First-principles data

Formula  Space group  Case  Theory  Remark  Calculated E$_{g}$^dir [eV]  measured
FeSi-type RuGe  -  -  GW (G₀W₀@PBE)  doubtful: the step to a band edge, which was taken from another method's bands, may not hold here  0.356  band gap = 0.15 eV (B20 cubic, ceramic, electrical resistivity)
Al$_{2}$In$_{2}$S$_{3}$Se  Pm, no. 6  -  GLLB-SC  -  3.018  -
TaCo$_{3}$Li$_{2}$O$_{8}$  R$\bar{3}$m, no. 166  -  vdW-DF-cx  -  0.782  -
rhombohedral CsGeBr3  R3m  on the lattice of CsGeCl3  PBE+D3  doubtful  0.235  -
Pb4S2SeTe  Pm  -  rev-vdW-DF2  -  0.383  -
AlGa$_{2}$PAs$_{2}$  P3m1, no. 156  (0001) in-plane biaxial strain of -1%  HSE06@PBE  -  1.649  -
cubic rubidium lead iodide  -  -  RPBE  -  1.667  -
ScBAlN$_{3}$  P3m1, no. 156  -  PBEsol  -  1.259  -
W$_{2}$Se$_{3}$Te  -  nanosheet, uniaxial strain of +2.25% in the sheet plane, transverse to the shortest primitive vector  PBE0@PBE  -  2.398  -
Bi2SSeTe  -  nanosheet, both in-plane lattice constants changed by +1.5%  PBE+D3  -  1.295  -
high quartz (silica)  -  (10$\bar{1}$0) in-plane biaxial strain of +1%  HSE06@PBE  -  7.651  unstrained SiO2 (P42/mnm): optical gap = 8.75 eV (single crystal, 290 K, optical absorption threshold)
silver iodide-IV  -  (001) in-plane biaxial strain of -1.5%  LDA  -  0.981  unstrained AgI (P63mc): band gap = 2.8 eV